Simulation summary

When CsMnO2 (I41/amd) is calculated with r2SCAN+U, the average volume per atom is 20.0 Å³/atom.

We ran r2SCAN+U+rVV10 on Ca4CoO5 (R-3m) and found that its average volume per atom is 12.7 Å³/atom.

We ran r2SCAN on FeGeO3 (P-1) and found that its largest local moment is 3.41 μB, its net magnetization is 0.00 T and its energy change from FM to the most stable non-FM ordering is -2 meV per magnetic atom.

We ran r2SCAN+rVV10 on Rb3Cr2H9 (R3m) and found that its formation energy from the elements is -0.24 eV/atom.

When Mn4GeAs3 (Pmm2) is calculated with r2SCAN, the theoretical electronic band gap is 0.00 eV.

When L10 CoPt (P4/mmm) is calculated with r2SCAN+rVV10, the net magnetic moment μ is 1.23 μ_B/atom. When CoPt (P4/mmm) is measured, the net moment is 1.2 μB/atom.

We ran r2SCAN on Ag3Fe5O9 (Cm) and found that its formation energy from the elements is -1.20 eV/atom.

When RbNiO2 (Pna21) is calculated with r2SCANh, the theoretical electronic band gap is 2.44 eV.

When HfZr2VAl3 (P-6m2) is calculated with r2SCAN, the net magnetic moment μ is 0.16 μ_B/atom.

We ran r2SCAN on ScCoNi2 (P63/mmc) and found that its net magnetic moment μ is 0.44 μ_B/atom.

We ran r2SCAN on Ta4MnB5 (Cmcm) (remark: the magnetic order is undecided) and found that its largest local moment is 2.41 μB, its net magnetization is 0.25 T, its abs(P(E_F)) is 5 % and its energy change from FM to the most stable non-FM ordering is 2 meV per magnetic atom.

When Sc6Rh16Si7 (Fm-3m) is calculated with r2SCAN, the theoretical electronic band gap is 0.00 eV.